When PtNi (Amm2) (-0.5% uniaxial strain along [001]) is calculated with CHGNet 0.3.0 (machine-learned potential), the volume is 13.4 Å³/atom.
Measurements on C26H16 (P-1) find a volume of 9.28 Å³/atom (123 K, diffraction). We ran rVV10 on C26H16 (P-1) and found that its volume is 9.0 Å³/atom.
When TlSrO6I (P312) is calculated with PBEsol, the volume is 15.3 Å³/atom.
We ran PBEsol on AgLiIn2Te4 (I-4) and found that its volume is 32.7 Å³/atom.
When NpP (Pm-3m) is calculated with mBEEF, the volume is 18.7 Å³/atom.
When ordered PtSe1.2Te0.8 (P-3m1) is calculated with r²SCAN+rVV10, the volume is 22.3 Å³/atom.
When Fe5B2Si (I4/mcm) is calculated with r²SCAN, the volume is 9.9 Å³/atom.
We ran PET-OMat-S (machine-learned potential) on CuLi2Sr (Cmcm) and found that its volume is 23.9 Å³/atom.
When Mo5MgS8 (F-43m) is calculated with PBEsol, the volume is 18.1 Å³/atom.
As measured, ScP (Fm-3m) has a volume of 18.74 Å³/atom (diffraction). When NaCl-type ScP is calculated with r²SCAN, the volume is 18.9 Å³/atom.
We ran r²SCAN+SOC on InMoTiC (P63mc) and found that its volume is 14.6 Å³/atom.
Experimentally, AsO2 (Pnma) at ambient pressure has a volume of 13.63 Å³/atom (diffraction). We ran rev-vdW-DF2 on AsO2 (Pmna) (at 1.5 GPa) and found that its volume is 13.4 Å³/atom.
In the lab, Mn2MgO4 (I41/amd) shows a volume of 10.88 Å³/atom (diffraction). When Mn2MgO4 (Cmcm) is calculated with r²SCAN, the volume is 9.6 Å³/atom.
We ran BEEF-vdW on Hg6Mg2S5Se3 (P3m1) (+2.4% biaxial strain in the (11-20) plane) and found that its volume is 28.7 Å³/atom.
We ran HSE06 on NbYSe4 (I41/a) (at 4 GPa) and found that its volume is 24.7 Å³/atom.
When PdPtSi (F-43m) is calculated with PBEsol, the volume is 15.2 Å³/atom.